First-principles data

[DFT (r2SCAN)] ZrSiC2 (space group P6_3mc, No. 186), P = 6 GPa: calculated minimum direct band gap = 1.152 eV
[DFT (r2SCAN)] In6WO12 (space group R-3, No. 148), +1% [1-100] uniaxial strain, lateral dimensions fixed: calculated minimum direct band gap = 2.676 eV
[B3LYP] In5GaN6 (space group P3m1, No. 156): calculated minimum direct band gap = 1.135 eV
[HSEsol] ordered Cd0.5Hg0.5Se (space group R3m, No. 160), -3% biaxial strain in (0001), no Poisson relaxation: calculated minimum direct band gap = 0.498 eV
[GW (G0W0 from PBE)] NaBiHf2O6 (space group P4/mmm, No. 123), P = 20 GPa: calculated minimum direct band gap = 3.864 eV
[DFT (r2SCAN)] germanium diselenide (GeSe2), isolated sheet: calculated minimum direct band gap = 0.731 eV
[HSE06@PBE] rock-salt zinc oxide: calculated minimum direct band gap = 3.669 eV [expt.: ZnO (wurtzite, P63mc): band gap 3.35 eV (300 K, direct)]
[DFT (LDA)] tin monoxide (SnO) (space group Pmn2_1, No. 31), under biaxial strain of -1% in the (010) plane: calculated minimum direct band gap = 1.844 eV [expt.: unstrained SnO (P4/nmm): smallest direct gap 2.27 eV]
[DFT (LDA)] GeBi2Te4, sheet: calculated minimum direct band gap = 0.670 eV
[HSE06@PBE] GaAl2N3 (space group Cm), +1.5% biaxial strain in the (010) plane, other dimensions held: calculated minimum direct band gap = 4.455 eV [expt.: GaAl2N3 (alloy, P63mc): band gap 4.87 eV (film, optical transmittance and reflectance)]
[DFT (LDA)] ordered Hf0.75Zr0.25S0.75Se1.25 (space group P3m1, No. 156) (remark: doubtful: the gap is so narrow that the bands may be crossed or inverted): calculated minimum direct band gap = 1.031 eV
[GFN1-xTB (tight binding)] SnSi5C6 (space group P3m1), +2% uniaxial strain along [0001]: calculated minimum direct band gap = 2.443 eV